{"formula": "orthorhombic SrSnS2", "sg": "Pmn21", "case": "(010) face, 11.8 Å film", "xc": "GW (G₀W₀@r2SCAN)", "computed E_g (direct) [eV]": 1.295}
{"formula": "ZnAs2", "sg": "P21/c", "case": "(001) surface, 11.7 Å film", "xc": "SCAN+rVV10", "computed E_g (direct) [eV]": 0.409, "experimental value": "bulk ZnAs2 (P21/c): band gap = 0.9 eV (298 K)"}
{"formula": "Cs2TlSb", "sg": "P21/m", "case": "(010) surface, 7.1 Å film", "xc": "HSE", "computed E_g (direct) [eV]": 0.753}
{"formula": "orthorhombic Lu2Te3", "sg": "Fddd", "case": "(010) face, 11.9 Å film", "xc": "HSE", "computed E_g (direct) [eV]": 1.566}
{"formula": "orthorhombic AgNO3", "sg": "P21212", "case": "(001) face, 5.1 Å film", "xc": "HSE", "computed E_g (direct) [eV]": 4.707}
{"formula": "orthorhombic SrS3", "sg": "Aea2", "case": "(100) face, 16.9 Å film", "xc": "optB88-vdW", "computed E_g (direct) [eV]": 0.930}
{"formula": "monoclinic SiSTe", "sg": "P21/c", "xc": "TASK", "computed E_g (direct) [eV]": 3.101}
{"formula": "rhombohedral TaSe2H", "sg": "R3m", "case": "nanosheet, 2 layers", "xc": "HSE06+D3", "computed E_g (direct) [eV]": 2.993}
{"formula": "monoclinic K2HOBr", "sg": "P21/m", "case": "(010) face, 8.4 Å film", "xc": "HISS", "computed E_g (direct) [eV]": 5.575}
{"formula": "tetragonal ordered Zr0.5Ti0.5O2", "sg": "P-421m", "case": "(100) face, 7.1 Å film", "xc": "HSE", "computed E_g (direct) [eV]": 4.339, "experimental value": "bulk Zr0.5Ti0.5O2 (alloy, Pbcn): band gap = 3.65 eV (diffuse reflectance at room temperature)"}
{"formula": "trigonal BaBePH", "sg": "P3m1", "case": "(11-20) face, 13.9 Å film", "xc": "HSE", "computed E_g (direct) [eV]": 2.484}
{"formula": "trigonal GaBNP", "sg": "P3m1", "case": "(11-20) face, 7.9 Å film", "xc": "HSE12s+SOC", "computed E_g (direct) [eV]": 2.201}